When In3PAs2 (Immm, No. 71) is calculated with DFT (PBEsol), the calculated band gap is 0.00 eV. Experiment gives In3PAs2 (alloy, F-43m) a band gap of 0.7 eV (0 K, transmission edge and photoluminescence). We ran r2SCAN+D3(BJ) on C8Br8O2Te2 (P-1, No. 2) and found that its mean electron mass is 4.15 electron masses. When ZnCd4STeSe3 (C2, No. 5) (uniaxial [010] strain of +2.4%) is calculated with M11, the calculated smallest direct gap is 6.551 eV. When C8H6Se2 (P21/c, No. 14) (at a pressure of 3 GPa) is calculated with DFT-LDA, the hole mass (harmonic mean over directions) is 1.429 m_e. When Al6Sr4O12S (I-43m, No. 217) is calculated with SCAN+rVV10, the volume is 17.2 Å³ per atom. We ran r2SCAN meta-GGA on GeSc2Te4 (I-4m2) (remark: doubtful) and found that its hole mass (harmonic mean over directions) is 0.414 m_e. When Cu2Rh3Ba (P6/mmm, No. 191) is calculated with HSEsol, the calculated band gap is 0.00 eV. We ran r2SCAN+rVV10 on C2H9N4O4Sb (Cc) and found that its hole mass (harmonic mean over directions) is 2.654 m_e. When magnesia (MgO) (Pm-3m, No. 221) (at a pressure of 12 GPa) is calculated with LMBJ, the hole mass (harmonic mean over directions) is 1.181 m_e. We ran MACE-MPA-0 (machine-learned potential) on GaAlZn2Au4La2 (C222, No. 21) (under +5.4% shear between [100] and [010]) and found that its energy relative to the unstrained cell is 5.075 meV/atom and its shear stress is 1.415 GPa. When Mn2GeI6 (C2/m, No. 12) is calculated with r2SCAN+rVV10, the energy of formation is -0.93 eV per atom. When ULi3O4 (P2/c, No. 13) is calculated with DFT (PBEsol) (remark: doubtful: the gap is so narrow that the bands may be crossed or inverted), the calculated band gap is 0.14 eV.